DFT results

r²SCAN predicts that NiAs-type scandium monotelluride [P6₃/mmc] has a lattice parameter a of 4.136 Å, a unit-cell parameter c of 6.924 Å, a D_calc of 5.586 g cm⁻³, a mean nearest-neighbor separation of 2.950 Å, a d_min(Sc–first shell) of 2.950 Å and a longest Sc bond length in the first coordination shell of 2.950 Å. Experimentally, it has a = 4.12, c = 6.748 Å (NiAs type, 298 K) and a density of 5.65 g/cm³ (hexagonal, 298 K). PBEsol predicts that CoNb₄PdTi₆ [I4/mmm] ((110) biaxial strain, ε = +1.5%) has a lattice parameter a of 4.409 Å, a unit-cell parameter c of 19.72 Å, a D_calc of 7.144 g cm⁻³, a mean nearest-neighbor separation of 2.727 Å, a d_min(Pd–first shell) of 2.673 Å and a longest Pd bond length in the first coordination shell of 2.673 Å. r2SCAN+D3(BJ) gives HfS₂Se₂Te₂Zr₂ [Cm] ((001) biaxial strain, ε = -1.2%) a lattice parameter a of 14.73 Å, a b lattice parameter of 3.733 Å, a unit-cell parameter c of 9.007 Å, a D_calc of 5.855 g cm⁻³, a mean nearest-neighbor separation of 2.651 Å and a d_min(S–first shell) of 2.498 Å. PBEsol predicts that CsNbO₄Rb₂ [I4̄2m] has a lattice parameter a of 6.156 Å, a unit-cell parameter c of 10.34 Å, a D_calc of 3.907 g cm⁻³ and a mean nearest-neighbor separation of 2.222 Å. r²SCAN gives ordered Sn₀.₂₅Si₀.₇₅ [P3̄m1] (under 3 GPa pressure) a lattice parameter a of 3.976 Å, a unit-cell parameter c of 13.23 Å, a D_calc of 3.723 g cm⁻³, a mean nearest-neighbor separation of 2.392 Å, a d_min(Sn–first shell) of 2.501 Å and a longest Sn bond length in the first coordination shell of 2.575 Å. r²SCAN gives AlGa₄In₂P₇ [Imm2] (-1% uniaxial deformation along [100]) a lattice parameter a of 3.900 Å, a b lattice parameter of 3.943 Å, a unit-cell parameter c of 39.44 Å, a D_calc of 4.120 g cm⁻³, a mean nearest-neighbor separation of 2.401 Å and a d_min(Ga–first shell) of 2.365 Å. r²SCAN predicts that ordered Sn₀.₂Ge₀.₈ [R3m] (-1.6% uniaxial deformation along [0001]) has a lattice parameter a of 4.160 Å, a unit-cell parameter c of 50.02 Å, a D_calc of 5.440 g cm⁻³, a mean nearest-neighbor separation of 2.490 Å, a d_min(Sn–first shell) of 2.579 Å and a longest Sn bond length in the first coordination shell of 2.628 Å. r²SCAN predicts that AuCdNiSr [R3m] ((112̄0) biaxial strain, ε = +4.5%) has a lattice parameter a of 4.654 Å, a unit-cell parameter c of 16.45 Å, a D_calc of 7.686 g cm⁻³, a mean nearest-neighbor separation of 2.726 Å, a d_min(Sr–first shell) of 3.036 Å and a longest Sr bond length in the first coordination shell of 3.822 Å. r²SCAN gives vanadium aluminium carbide MAX phase (+4.5% uniaxial deformation along [11̄00]) a lattice parameter a of 2.980 Å, a unit-cell parameter c of 12.96 Å, a D_calc of 4.820 g cm⁻³, a mean nearest-neighbor separation of 2.190 Å, a d_min(C–first shell) of 2.009 Å and a longest C bond length in the first coordination shell of 2.055 Å. In experiments on unstrained V2AlC (P63/mmc), a = 2.918 Å (powder, X-ray diffraction) and the density is 4.81 g/cm³ (polycrystal). r²SCAN predicts that BrSbSr₂ [P4/mmm] has a lattice parameter a of 4.723 Å, a unit-cell parameter c of 6.465 Å, a D_calc of 4.340 g cm⁻³ and a mean nearest-neighbor separation of 3.232 Å. r²SCAN predicts that Cu5Ge [R32] (+0.8% biaxial strain in the (0001) plane) has a lattice parameter a of 4.491 Å, a unit-cell parameter c of 12.50 Å, a D_calc of 8.909 g cm⁻³, a mean nearest-neighbor separation of 2.561 Å, a d_min(Ge–first shell) of 2.566 Å and a longest Ge bond length in the first coordination shell of 2.593 Å. r²SCAN predicts that Al₂SSi [I4̄2d] has a lattice parameter a of 5.539 Å, a unit-cell parameter c of 11.25 Å, a D_calc of 2.196 g cm⁻³, a mean nearest-neighbor separation of 2.406 Å, a d_min(S–first shell) of 2.420 Å and a longest S bond length in the first coordination shell of 2.420 Å.